| formula | symmetry | case | method | remark | result | measured |
|---|---|---|---|---|---|---|
| Cu2ZnIn2S5 | Cm | - | r2SCAN | - | static ε_r 11.2 | - |
| Pb2TeO5 | C2/c | - | r2SCAN | - | mean atomic volume 14.8 Å3/atom | volume = 14.66 Å³/atom (diffraction) |
| ZrCu4Si2 | R-3m | - | r2SCAN | - | mean atomic volume 13.7 Å3/atom | - |
| Ba5OS4 | I4 | (130) surface plane | r2SCAN+rVV10 | - | surface energy σ 0.44 J/m^2 | - |
| BiSb4Te7 | P-3m1 | - | optB86b-vdW | - | net spin moment 0.00 μB per atom | - |
| Y3RuCu2 | P-3m1 | - | r2SCAN | - | density 6.74 g/cc; E_compound − E_competing phases 12 meV per atom; cohesive energy E_c 4.69 eV atom⁻¹; D(E_F) 0.66 per eV per atom | - |
| Sb4S3 | Pnma | - | r2SCAN | - | elastic shear modulus 4 GPa; Young modulus 10 GPa | - |
| Pd3Ag5 | Cmmm | - | rev-vdW-DF2 | - | mean atomic volume 16.3 Å3/atom | - |
| YAlSe3 | Pm | - | r2SCAN | - | density 4.12 g/cc; E_compound − E_competing phases 16 meV per atom; cohesive energy E_c 4.65 eV atom⁻¹ | - |
| TiMoTc2 | Fm-3m | - | r2SCAN | - | width of the photon-energy range with indefinite permittivity 0.00 eV; chroma C* 3; L* 81.8; a* (redness/greenness) 3; b* component in CIE L*a*b* color space -1; lowest plasma energy E_p over electric-field directions 4.18 eV | - |
| Sr3Ge2Sb4 | P21/c | - | DD-r2SCANH with spin-orbit coupling | - | DD-r²SCANH direct–fundamental gap difference E_g,dir − E_g 0.05 eV | - |
| Zn8TeSe7 | F-43m | (211) surface plane | r2SCAN | may be polar | surface energy σ 0.69 J/m^2 | - |
| Sr2ZrO4 | P42/ncm | - | r2SCAN | - | lattice thermal conductivity along the a axis at 300 K from the Boltzmann transport equation with r2SCAN 2.37 W/m·K; lattice contribution to the thermal conductivity along b at 300 K (Boltzmann transport, r2SCAN meta-GGA) 2.37 W/m·K; c-axis lattice thermal conductivity at 300 K from the Boltzmann transport equation with r2SCAN 1.34 W/m·K; κ-weighted median phonon MFP (r2SCAN, BTE, 300 K) 2.3 nm; average lattice thermal conductivity κ_L at 300 K without isotope scattering (Boltzmann transport equation, r2SCAN) 2.03 W/m·K; four-phonon scattering fraction for heat-carrying modes at 300 K from the Boltzmann transport equation with r2SCAN 14.4 % | - |
| Ta6Nb5Rh | Immm | - | r2SCAN | - | density 13.03 g/cc; E_compound − E_competing phases 19 meV per atom; cohesive energy E_c 7.23 eV atom⁻¹; D(E_F) 0.93 per eV per atom | - |
| karrooite (MgTi2O5) | Cmcm | temperature: 300, mass of: Mg, mass: 58.9 | Boltzmann equation in r2SCAN+U, with Mg's mass set to 58.9 | - | orientation-averaged phonon thermal conductivity at 300 K from the Boltzmann transport equation using r²SCAN+U and a modified mass for one element 9.59 W/m·K; κ_L along the highest-κ_L direction with one element's mass modified (BTE, r²SCAN+U, 300 K) 10.21 W/m·K; lattice thermal conductivity along the least conductive direction at 300 K (BTE, r2SCAN+U, atomic mass of one element modified) 8.97 W/m·K; κ_L,max/κ_L,min at 300 K with the mass of one element modified (r²SCAN+U, BTE) 1.14; average isotopically pure lattice thermal conductivity at 300 K (BTE, r2SCAN+U, atomic mass of one element modified) 9.66 W/m·K; r2SCAN+U BTE mode-averaged phonon linewidth normalized by frequency at 300 K with mass substitution on one element 2.69 % | - |
| FeNbO4 (iron orthoniobate) | C2/m | - | r2SCAN | - | elastic shear modulus 61 GPa; Young modulus 163 GPa | - |